First-principles data

Within B3LYP, cristobalite-type BPO4 (I-4) is found to have a volume per atom of 11 A^3/atom. Experiment gives it a volume of 10.38 Å³/atom (diffraction).
TaCl3 (C2/m) was studied in vdW-DF2, where its volume per atom equals 25 A^3/atom. In the lab, TaCl3 (Fd-3m) shows a volume of 41.17 Å³/atom (diffraction).
Within PET-OMat (a learned potential that was trained on PBE), at its own relaxed structure and not DFT's, rock salt cesium hydride (Fm-3m) is found to have a volume per atom of 33 A^3/atom. Measurements on CsH (Fm-3m) find a volume of 32.40 Å³/atom (diffraction).
pyrite-type manganese disulfide was studied in LAK, where its volume per atom equals 20 A^3/atom. As measured, it has a volume of 18.76 Å³/atom (diffraction).
Gd5Si3 (P63/mcm) was studied in MACE-MPA-0 (a learned potential that was trained on PBE), at its own relaxed structure and not DFT's, where its volume per atom equals 25 A^3/atom. As measured, it has a volume of 25.19 Å³/atom (diffraction).
Within hybrid DFT (HSE06), hexagonal NbAu₂ (P6/mmm) is found to have a volume per atom of 17 A^3/atom. Experiment gives it a volume of 16.89 Å³/atom (diffraction).
Within rev-vdW-DF2, Fe2P-type Pd₂Ge is found to have a volume per atom of 15 A^3/atom.
Within rev-vdW-DF2, orthorhombic CsSc(SeO₃)₂ (Pnma) is found to have a volume per atom of 17 A^3/atom. When it is measured, the volume is 17.12 Å³/atom (298 K, diffraction).
Within vdW-DF-cx, wolframite-type manganese(II) tungstate is found to have a volume per atom of 11 A^3/atom. In the lab, it shows a volume of 11.58 Å³/atom (diffraction).
Within LAK, CsCl-type IrAl is found to have a volume per atom of 14 A^3/atom.
Within MS2, Fe2SiO4 (Pnma) is found to have a volume per atom of 9 A^3/atom. When it is measured, the volume is 10.96 Å³/atom (296 K, diffraction).
Cu₁₂Sb₄S₁₃ tetrahedrite was studied in OFR2, where its volume per atom equals 18 A^3/atom. When Cu12Sb4S13 (I-43m) is measured, the volume is 19.00 Å³/atom (295 K, diffraction).
pyrite-type osmium disulfide (Pa-3) was studied in AM05, where its volume per atom equals 15 A^3/atom. When it is measured, the volume is 14.79 Å³/atom (diffraction).
Within LAK, skutterudite rhodium triantimonide is found to have a volume per atom of 27 A^3/atom. Measurements on it find a volume of 24.59 Å³/atom (diffraction).
gamma′-trinickel aluminide (Pm-3m) was studied in revTPSS, where its volume per atom equals 11 A^3/atom.
trigonal EuCd₂P₂ (P-3m1) was studied in RPBE, where its volume per atom equals 24 A^3/atom.
Within revPBE, rock salt rubidium bromide is found to have a volume per atom of 47 A^3/atom. When it is measured, the volume is 40.65 Å³/atom (diffraction).
Within DFT (PBE), B2 NiGa is found to have a volume per atom of 12 A^3/atom. In the lab, NiGa (Pm-3m) shows a volume of 12.09 Å³/atom (diffraction).
Within vdW-DF3-opt2, η-TiNi₃ is found to have a volume per atom of 11 A^3/atom. Measurements on it find a volume of 11.67 Å³/atom (diffraction).
Ni4B3 (Pnma) was studied in BLYP, where its volume per atom equals 9 A^3/atom. Experiment gives it a volume of 8.36 Å³/atom (diffraction).
AlB2-type holmium diboride was studied in vdW-DF2, where its volume per atom equals 12 A^3/atom. Measurements on it find a volume of 11.85 Å³/atom (diffraction).
triclinic NaSi₃BO₈ (P-1) was studied in AM05, where its volume per atom equals 12 A^3/atom. When it is measured, the volume is 11.33 Å³/atom (diffraction).
monoclinic KCu₃S₂ (C2/m) was studied in r2SCANh, where its volume per atom equals 18 A^3/atom. When KCu3S2 (C2/m) is measured, the volume is 18.23 Å³/atom (diffraction).
Within DFT (PBE), Laves phase CsBi₂ (Fd-3m) is found to have a volume per atom of 40 A^3/atom.